Simulation summary

CdCl2 (cadmium(II) chloride) (#166), biaxial ε_∥ = +1%, (0001) plane | HSE06@PBE | computed E_g: 4.64 eV; vs measured: unstrained CdCl2 (R-3m): band gap 6.4 eV (single crystal, near-normal-incidence reflectance)
RuZrN2 (#123) | DFT-PBE | computed E_g: 0.00 eV